Simulation summary

Q: What does DFT-HSE06 give for CaBe2Se3 (Cc)?
A: The calculated minimum direct band gap is 3.48 eV, the calculated band gap with SOC is 3.15 eV, the ρ_calc is 3.96 g/cm3 and the energy above the convex hull of competing phases is 199 meV atom⁻¹.

Task: estimate the DFT-r2SCAN result for Sr(OH)I (Pnma, no. 62).
Answer: ρ_calc 4.30 g/cm3, energy above the convex hull of competing phases -73 meV atom⁻¹ and cohesive energy of the solid 4.10 eV atom⁻¹

Q: What does DFT-r2SCAN give for the scandium hafnium nitride ScHfN (P-6m2, no. 187)?
A: The bulk elastic modulus is 136 GPa.

Task: estimate the r2SCANh, of the electrons alone, at long wavelengths result for SrCa3La2Bi2O12 (P1, no. 1).
Answer: refractive index anisotropy (Δn) 0.033 and optical index n 1.988

Task: estimate the DFT-r2SCAN result for the manganese iridium germanide Mn4Ir7Ge6 (Im-3m, no. 229) (remark: the magnetic order is undecided).
Answer: maximum on-site magnetic moment 4.19 Bohr magnetons, saturation magnetization 0.83 T, magnitude of the spin polarisation P at the Fermi energy 34 % and energy of the lowest non-ferromagnetic order relative to the ferromagnetic state 1 meV per magnetic atom
Measurements on Mn4Ir7Ge6 (Im-3m) find an ordered moment of 4.11 μB (for Mn, 10 K, neutron powder diffraction).

Task: estimate the r2SCAN+rVV10 result for N2S3O (Cc, no. 9).
Answer: rigidity modulus 6 GPa and Young's modulus E 15 GPa

Task: estimate the a fit to the RPA's screening (on r2SCAN's bands) result for VSb3O7 (P-1, no. 2).
Answer: screening parameter μ 1.28 Å⁻¹

Q: What does r2SCAN+rVV10 give for the barium cobalt oxide Ba2CoO3 (Immm, no. 71)?
A: The frequency of the lowest-lying optical mode is 91 cm^-1.

Task: estimate the r2SCAN+DMFT at 600 K with a fixed double counting, paramagnetic, with an assumed rate for phonons result for LuMn2 intermetallic (Cmcm, no. 63).
Answer: DMFT-calculated specific electrical resistance at 600 K 151 μΩ cm and paramagnetic DMFT Seebeck coefficient at 600 K 8 μV K⁻¹

Q: What does DFT-r2SCAN give for the (103) surface plane of strontium nickel arsenide SrNi2As2 (I4/mmm, no. 139) (without spin polarization)?
A: The work function φ is 3.77 eV.

Q: What does r2SCAN+rVV10 give for the tin vanadium oxide SnV4O12 (C2/c, no. 15)?
A: The average volume per atom is 11.7 Å3/atom.

Task: estimate the DFT-r2SCAN result for the (100) surface of LuMn2O5 (Pbam).
Answer: ionisation energy 5.42 eV

Task: estimate the DFT-r2SCAN result for CeSiBO5 (P31).
Answer: phonon mean free path at 50% cumulative lattice thermal conductivity at 300 K (BTE, r2SCAN) 50.5 nm and fractional four-phonon contribution to the inverse lifetime of heat-carrying phonons at 300 K from Boltzmann transport theory at the r2SCAN level 4.7 %

Q: What does Boltzmann equation in r2SCAN+U give for the rubidium oxide RbO3 (P21/c, no. 14)?
A: The mean relative phonon linewidth at 300 K (r2SCAN+U) is 65.0 %.

Q: What does AMSET without the carriers' screening of phonons (r2SCAN's bands fitted to HSE06's, with spin-orbit coupling) give for the mercury beryllium selenide HgBeSe2 (I-42d, no. 122) (temperature: 300, bands: hse06, carriers: electrons, doping: 19)?
A: The Seebeck coefficient calculated with AMSET at 300 K and an electron concentration of 10¹⁹ cm⁻³ is -104 μV K⁻¹, the AMSET power factor at 300 K and optimal electron doping is 2.1 μW/(cm K²), the (S²σ)_max along the best-performing axis (n-type, T = 300 K, AMSET) is 2.3 μW/(cm K²), the n-type power factor anisotropy at 300 K (AMSET, best-axis peak over worst-axis value at the same doping) is 1.3 and the zT_max (n-type, 300 K, assumed κ_lat) is 0.06.

Task: estimate the r2SCAN0 result for BaSi4O9 (P-6c2).
Answer: average volume per atom 12.1 Å3/atom